DFT results

Calculations on Al6AsN5 (space group P31m) with HSE06+BSE yield a n(589 nm) with excitonic effects of 2.501. Calculations on SSeSn (space group I4₁md) with r2SCAN yield a lowest zone-center optical phonon frequency (negative if imaginary) of 56.11 cm-1, a lattice thermal conductivity (κxx + κyy + κzz)/3 at room temperature of 4.359 W/m-K, a lattice thermal conductivity perpendicular to the c axis at room temperature of 4.386 W/m-K, a c-axis lattice thermal conductivity at room temperature of 4.305 W/m-K and an average κL at room temperature (isotopically pure) of 4.416 W/m-K. Calculations on Ga₃Mg₂SiY₆ (space group I4mm) ((001)-plane biaxial strain: -2.4%) with LDA (VWN) yield a mean density of states in a window of roughly ±0.4 eV centred on EF of 0.698 states/eV per atom. With DSH, we obtain for CdGaInSe₂Te₂ (space group C2) (uniaxial [001] strain of +1.2%) a computed Eg of 2.1 eV. Experiment gives MoSSe (P3m1) an optical gap of 1.68 eV (film, 1 layer, photoluminescence). With HISS+SOC, we obtain for MoSSe (space group Cm) ((100) biaxial strain, ε∥ = +2.25%, ε⊥ = 0) a computed Eg of 1.0 eV. Calculations on Mn₂N (dimanganese nitride) (space group P6₃/mmc) ((0001)-plane biaxial strain: +2.4%) with PBEsol yield a cell volume per atom of 9 Å^3/atom. Calculations on beta-KrF2 (space group P42/mnm) (at 1 GPa) with HSE06 yield a computed smallest direct gap of 4.965 eV. Calculations on Cd₃SeTe₃Zn (space group R3m) ((101̄0)-plane biaxial strain: -2.25%) with r2SCAN (remark: without LO-TO splitting) yield a maximum zone-center phonon frequency (no LO-TO splitting) of 220 cm-1. As measured, Bi2O6Sr (P-31m) has an optical gap of 2.0 eV (diffuse reflectance). Calculations on Bi₂O₆Sr (space group P3̄1m) with HSE06 yield a computed Eg of 2.9 eV. Calculations on HfNb₅S₁₂TaZr (space group P1) with HSE06 yield a mean interatomic distance between hafnium and its 6 nearest neighbouring atoms of 2.508 Å. Calculations on CGe₂SiSn₄ (space group Amm2) (uniaxial strain ∥ [100]: +1.6%, transverse dimensions constant) with PBEsol yield a mean density of states in a window of roughly ±0.2 eV centred on EF of 0.230 states/eV per atom, an energy difference ΔE with respect to the unstrained lattice of 1.791 meV/atom and a uniaxial stress σ (positive in tension) of 1.442 GPa. With HSE06, we obtain for AuCd-type IrMo (uniaxial [001] strain of -1%) a mean density of states in a window of roughly ±0.2 eV centred on EF of 0.513 states/eV per atom, a ⟨vF⟩ of 6.824 10⁵ m/s, an energy difference ΔE with respect to the unstrained lattice of 2.471 meV/atom and a uniaxial stress σ (positive in tension) of -5.555 GPa. Calculations on Cl₃F (space group Cmc2₁) (at 6 GPa) with HSE06+BSE yield a binding energy of the lowest zero-momentum exciton of 1.865 eV and a first bright exciton energy EX of 2.815 eV. Calculations on W3S2Se4 (space group P3m1) with rVV10 yield a computed Eg of 0.0 eV. As measured, unstrained Ga2O3 (β, C2/m) has a smallest direct gap of 4.9 eV (ARPES). Calculations on beta-Ga2O3 (space group C2/m) (-0.8% uniaxial strain along [100]) with PBE0 yield a computed smallest direct gap of 4.853 eV. With HISS, we obtain for LiNa₂Rh₃Sn₃Zr₃ (space group Imm2) a computed Eg of 1.6 eV. Calculations on Ag₃CaGe (space group P4mm) with vdW-DF3-opt1 yield a cell volume per atom of 21 Å^3/atom. With r2SCAN, we obtain for BiI₆In₂Na (space group R3) a lowest zone-center optical phonon frequency (negative if imaginary) of 28.52 cm-1. With PBEsol+DMFT, we obtain for MnCo2 (space group Fd-3m) a highest long-lived on-site d-electron moment in the paramagnetic (PM) phase of 3.715 Bohr magnetons and a largest instantaneous d-electron local moment of 3.844 Bohr magnetons. With r2SCAN, we obtain for Co₂GaGeSr₂ (space group P4mm) (remark: doubtful: it relaxed to a cell whose proportions differ from the given one's by over 8%) a computed Eg of 0.0 eV. Calculations on AlAu2Cu9 (space group P-3m1) with PBEsol yield a cell volume per atom of 13 Å^3/atom. With PET-OMat-S (machine-learned potential), we obtain for Au₇Pd₂ (space group P3̄1m) a bulk modulus K of 143 GPa. Calculations on BrC₂ILa₂N₄ (space group Pm) with PBEsol yield a Voigt–Reuss–Hill shear modulus of 36.50 GPa, a VRH Young's modulus of 94.34 GPa, a highest zone-center phonon frequency of the computed cell of 2013 cm-1, an energy relative to the composition-weighted average of LaCN₂Br and LaCN₂I in their P21/m forms of 5.945 meV/atom, a VRH Poisson's ratio of 0.292 and a longitudinal sound velocity vl (polycrystalline) of 4.781 km s⁻¹. With PBEsol, we obtain for SrPd2Si2 (space group I4/mmm) a ρ0 × λ (∥ c) of 12.39 10⁻¹⁶ Ω m².